crystal, space group, case, theory, remark, result, experiment
CdIn, "I41/a, No. 88", (231) slab, r2SCAN meta-GGA, -, surface energy γ 0.41 J/m², -
BeSiTe4Zn, "I-4, No. 82", wavelength: 193, HSE06 with independent particles, -, optical absorption coefficient at 193 nm (HSE06 bands) 149.85 per μm; ion-clamped IPA dielectric constant computed on HSE06 bands 7.63, -
AgI, "P3221, No. 154", -, r²SCAN+D4, -, compression modulus 16 GPa, AgI (P63mc): bulk modulus 24 GPa (295 K)
LaNaO6Rh2, "Pmn21, No. 31", -, r2SCAN meta-GGA, -, density ρ 6.63 g/cm³; decomposition energy (negative if stable) 67 meV atom⁻¹; cohesive energy per atom 5.04 eV/atom; DOS at the Fermi level 0.36 per eV per atom, -
Be3CoS4, "P-43m, No. 215", "temperature: 300, mass of: Co, mass: 65.4", "Boltzmann equation in r²SCAN, with Co's mass set to 65.4", without scattering by spins, "directionally averaged κL at 300 K from the r2SCAN phonon BTE with one element's mass altered 51.98 W/m-K; lattice thermal conductivity along the most conductive direction at 300 K (BTE, r2SCAN, atomic mass of one element changed) 51.98 W/m-K; lattice thermal conductivity along the least conductive direction at 300 K (BTE, r2SCAN, one element's atomic mass modified) 51.98 W/m-K; κ_lat anisotropy ratio (max/min) at 300 K from the r2SCAN phonon BTE with mass substitution on a single element 1.00; isotopically pure average lattice thermal conductivity at 300 K (r2SCAN, BTE, one element's mass changed) 53.05 W/m-K; lattice thermal conductivity along the a axis at 300 K from the Boltzmann transport equation in r2SCAN with the atomic mass of one element changed 51.98 W/m-K", -
O3SZr2, "P4/nmm, No. 129", -, r²SCAN with independent particles and HSE06's gap, -, spread in the absorption edge across light polarizations 0.33 eV; ε∞ (IPA) 6.95; photovoltaic efficiency limit for an absorber thickness of 500 nm 6.3 %; abs. coeff. (589 nm) 0.00 per μm, -
Ga2Ge2Ir2RuZn, "Pnna, No. 52", -, r2SCAN meta-GGA, -, E_f -0.38 eV/atom, -
HgAl4As4Te, Imm2, temperature: 300, "Boltzmann equation in PET-MAD, on a structure that the potential relaxed and DFT didn't", -, "direction-averaged lattice thermal conductivity at 300 K from the phonon BTE with a machine-learning interatomic potential 2.66 W/m-K; MLIP-BTE lattice thermal conductivity κL in the best-conducting direction at 300 K 3.88 W/m-K; κL along the lowest-κ direction at 300 K (MLIP, BTE) 0.98 W/m-K; max/min LTC anisotropy at 300 K (MLIP-BTE) 3.98; isotropic average of κl at 300 K in the absence of isotopic disorder (MLFF-based Boltzmann transport calculation) 2.67 W/m-K; mean ratio of phonon linewidth to phonon frequency at 300 K from the Boltzmann equation with MLIP force constants 2.74 %", -
stannite CdCu2SiTe4, "I-42m, No. 121", "temperature: 600, bands: hse06, carriers: holes, doping: 19", "AMSET without the carriers' screening of phonons (r²SCAN's bands fitted to HSE06's, with spin-orbit coupling)", -, "AMSET-calculated hole mobility μh at 600 K 84 cm2/V·s; AMSET-calculated p-type mobility at 600 K along the axis with the second-highest mobility 78 cm2/V·s; ratio of POP to total scattering rate for holes in the pristine crystal at T = 600 K 91 %; inverse hole lifetime due to polar phonons in the impurity-free crystal at 600 K 41.2 per ps; hole mobility at p = 10¹⁹ cm⁻³ and 600 K (AMSET) 62 cm2/V·s; hole conductivity σp from AMSET (10¹⁹ holes/cm³, 600 K) 100 S/cm", -
InSbSi2Te6, "R3, No. 146", "temperature: 600, bands: hse06, doping: 19", r²SCAN's bands fitted to HSE06's (with spin-orbit coupling), -, "Eg used (HSE06+SOC, < 0 for band overlap) 0.90 eV", -
AgCl6CsGe2, "Pa-3, No. 205", (111) slab, r2SCAN meta-GGA, -, surface energy γ 0.11 J/m², -
TlHoSe2, R-3m, -, "PBEsol, with HSE06's band energies", -, "c-axis electron mobility (tetragonal, trigonal or hexagonal) 18 cm2/V·s; electron valley factor 5.8", -
Y2S3, P63/m, (11-20) surface, r2SCAN meta-GGA, may be polar, surface energy γ 0.59 J/m², -
As2Co2NiO8, "C2/m, No. 12", temperature: 300, HSE06 hybrid DFT, -, "proportion of heat-carrying phonon scattering due to 4-phonon interactions at 300 K (Peierls-Boltzmann equation, HSE06 hybrid functional) 3.6 %; mean free path above which phonons carry half of the heat at 300 K (Boltzmann transport, HSE06) 39.1 nm", -
Mg3H4O, P-3m1, -, r²SCAN+rVV10, -, shear modulus of elasticity 28 GPa; Young's modulus E 67 GPa, -
Gd2N, "P-3m1, No. 164", -, r2SCAN meta-GGA, -, E_f -1.13 eV/atom, -
BiO9V3, "C2/m, No. 12", -, DD-r²SCANH with spin-orbit coupling, -, computed band gap 2.68 eV, -
Gd5O12Sc3, "P1, No. 1", -, r2SCAN meta-GGA, -, computed band gap 4.59 eV, -
Cr2NiO7, "P21/c, No. 14", -, r²SCAN+U, -, shear modulus of elasticity 25 GPa; Young's modulus E 57 GPa, -
AsPd5Tl, "P4/mmm, No. 123", -, r2SCAN meta-GGA, -, "phonon-limited resistivity at 300 K along the most conductive direction (r2SCAN) 11.63 uOhm cm; r2SCAN electrical resistivity anisotropy ratio (max/min) 1.43; ρph(77 K) from Ziman's formula with r2SCAN 2.76 uOhm cm; temperature coefficient of resistivity (TCR) due to electron-phonon scattering at 300 K, calculated with r2SCAN 0.350 % per K; Drude momentum relaxation time at T = 300 K calculated with r²SCAN 33.3 fs; plasma energy ħω_p (r2SCAN) 3.17 eV", -
N2Ti3Zn, "P63/mmc, No. 194", (10-10) slab, r2SCAN meta-GGA, -, surface energy γ 1.71 J/m², -
GaLiN3Nb, "P21, No. 4", -, TASK, -, computed direct–fundamental bandgap difference (TASK) 0.11 eV, -
NiTe, R3m, "(12-32) surface, no spin", r2SCAN meta-GGA, -, surface energy γ 0.55 J/m², -
Mg6ZnZr2, "I4/mmm, No. 139", (001) slab, r²SCAN+rVV10, -, workfunction 3.39 eV, -
Ir2Li2NiZn, "Amm2, No. 38", "(100) slab, spin-paired calculation", r2SCAN meta-GGA, -, surface energy γ 1.23 J/m², -
B4CaRe4, "P42/n, No. 86", -, r2SCAN meta-GGA, -, E_f -0.34 eV/atom, -
Li2O9Ti4, "P-3c1, No. 165", (10-14) slab, r2SCAN meta-GGA, may be polar, surface energy γ 1.18 J/m², -
MgNb2O8Tl4, "C2/m, No. 12", -, HSE06 hybrid DFT, -, magnetic moment per atom 0.00 μB per atom, -
ZnGaGeN3, P21, -, Boltzmann equation in the hybrid HSE06, -, "κph anisotropy ratio (max/min, 300 K, HSE06-BTE) 1.26; lowest principal lattice thermal conductivity κ_lat at T = 300 K with the HSE06 hybrid functional 63.9 W/m-K; HSE06 mean relative line width of the phonon modes at 300 K from the Peierls-Boltzmann equation 0.51 %; HSE06-BTE ⟨κl⟩ at 300 K 71.27 W/m-K", -
BiBr6La, "P-6, No. 174", -, r2SCAN meta-GGA, -, atomic volume 32.0 Å^3/atom, -
Mo2SiSe4S2, P-3m1, -, HSE06 hybrid DFT, -, computed min. direct gap 1.66 eV, -
Mn3Si, "I4/mmm, No. 139", -, r2SCAN meta-GGA, -, atomic volume 12.0 Å^3/atom, Mn3Si (Fm-3m): volume 11.67 Å³/atom (diffraction)